Computed values

| Formula | Space group | System | Functional | Remark | Atomic volume [A^3/atom] | expt. |
|---|---|---|---|---|---|---|
| Ge4SnTe5 | Immm | - | r²SCAN0+SOC | - | 28 | - |
| Ca2Cd2SiGe | Imma | - | PET-OMat-S (machine-learned potential) | - | 24 | - |
| monoclinic Y2O3 | C2/m | +2.25% uniaxial strain along [100] | r2SCAN | - | 14 | unstrained Y2O3 (Ia-3): volume 14.89 Å³/atom (diffraction) |
| NiCu$_5$Co$_2$ | P2/m, No. 10 | - | MACE-MPA-0 (machine-learned potential) | - | 12 | - |
| IrBaGe | P4/nmm, No. 129 | biaxial ε$_∥$ = +1.5%, (001) plane | r2SCAN | doubtful: it relaxed to a cell whose proportions differ from the given one's by over 8% | 30 | - |
| Ga$_3$Y$_6$Mg$_2$Si | I4mm, No. 107 | - | PBEsol | - | 23 | - |
| Sn$_3$Ba$_2$O$_8$ | C2/m, No. 12 | biaxial ε$_∥$ = -1.5%, (001) plane | HSE06 | - | 16 | - |
| spinel In$_2$CaS$_4$ | - | - | SevenNet-0+D3(BJ) (machine-learned potential) | - | 25 | volume 22.33 Å³/atom (diffraction) |
| TaHf$_2$Se$_4$Te$_2$ | P3m1, No. 156 | - | BEEF-vdW | - | 28 | - |
| CsMg2Cl5 | C2 | - | PBEsol | - | 32 | - |
| Cd3S2Te | Imm2 | - | LDA | - | 27 | - |
| CuNi$_4$Hf | F$\bar{4}$3m, No. 216 | - | PBEsol | - | 12 | - |
| MgHg$_3$S$_4$ | P$\bar{4}$3m, No. 215 | - | MS1 | - | 25 | - |
| CuPtSr$_2$As$_2$ | P$\bar{6}$m2, No. 187 | - | r2SCAN | - | 23 | - |
| Al$_3$GaN$_3$As | P3m1, No. 156 | - | PET-OMAD-S (machine-learned potential) | - | 13 | - |
| W$_2$SO$_5$ | P4mm, No. 99 | biaxial ε$_∥$ = +0.5%, (110) plane | HSE06 | - | 19 | - |